PBEsol predicts that a (10-10)-oriented hexagonal cesium calcium tribromide surface (P6_3/mmc, hexagonal) (t_film = 6.7 Å) has a surface energy per unit area of 0.07 J/m^2.
WC predicts that orthorhombic titanium palladium silicide TiPdSi2 (Pmn2_1, orthorhombic) has a DOS near E_F (about ±0.2 eV) of 0.418 states/eV per atom.
PBEsol gives triclinic hafnium zirconium titanium nitride HfZrTi4N6 (P-1, triclinic) (remark: doubtful: it relaxed to a cell whose proportions differ from the given one's by over 8%) a DOS near E_F (about ±0.4 eV) of 0.372 states/eV per atom.
SCAN predicts that the (010) surface of SnGeO4 (Cmmm) (10.0 Å film) has an electron affinity of 6.42 eV.
PBE gives the neutral sulfur vacancy (VS) (next to 5 Ga and 1 Sb) in tetragonal Ga3S4Sb (I4/mmm, tetragonal) (32-atom simulation cell) an average outward movement of the atoms coordinating the defect site of -0.595 Å and a largest displacement of a host atom of 2.663 Å.
PBE+D3(BJ) gives a sheet of Janus SSeSn (1-layer-thick film) (remark: doubtful) an electron affinity of 5.36 eV.
PBE predicts that a neutral nitrogen antisite on the phosphorus site (NP) in monoclinic Al2Ga2N3P (Cm, monoclinic) (32-atom simulation cell) has an average outward movement of the atoms coordinating the defect site of -0.251 Å and a largest displacement of a host atom of 0.331 Å.
PBE predicts that BTaO4 (I41/amd) has a mean atomic volume of 9.1 Å³/atom. In experiments on it, the volume is 8.82 Å³/atom (diffraction).
PBE+D3(BJ) predicts that orthorhombic ZnSiN2 (Pna21) (remark: doubtful: it includes the strain energy of another functional's geometry) has an E_form of -0.83 eV atom⁻¹.
PBE predicts that the (100) surface of Mg5CdO6 (C2/m) (9.2 Å film) has an average nearest-neighbour interatomic distance of 2.082 Å, a z_max − z_min of the slab's atomic positions of 8.093 Å and a minimum interatomic distance of 2.034 Å.
HSE06 gives a sheet of 2H-SnS2 (P-3m1) (2 layers) a calculated lowest direct band-gap energy E_dir of 2.592 eV. When bulk SnS2 (CdI2 type (C6), P-3m1) is measured, the smallest direct gap is 2.88 eV (direct transition, optical absorption).
PBE predicts that a neutral aluminum antisite on the indium site (AlIn) (site 2 of 2) in trigonal indium gallium aluminum nitride In2Ga3AlN6 (P3m1, trigonal) (36-site supercell, all Δμ = 0 relative to the elemental phases) has a formation energy E_f of -3.43 eV.
LDA gives a (11-20)-oriented rhombohedral Al2NP surface (R-3m, rhombohedral) (t_film = 7.8 Å) a calculated energy band gap of 0.00 eV.
r2SCAN predicts that gallium substituting for titanium (GaTi) in cubic titanium(IV) oxide (Fd-3m, cubic) (substitution level 1/8) has a net μ_spin per cell of 1 μB and a maximum local spin moment of 0.107 μB.
PET-OMat-S (machine-learned potential) gives zinc-blende SiGe (F-43m) a mean atomic volume of 22.0 Å³/atom.
PBE gives a neutral molybdenum antisite on the niobium site (MoNb) in hexagonal niobium molybdenum nitride NbMoN2 (P-6m2, hexagonal) (36-site supercell, all Δμ = 0 relative to the elemental phases) (remark: doubtful: it includes the strain energy of another functional's geometry) a formation energy E_f of 1.59 eV.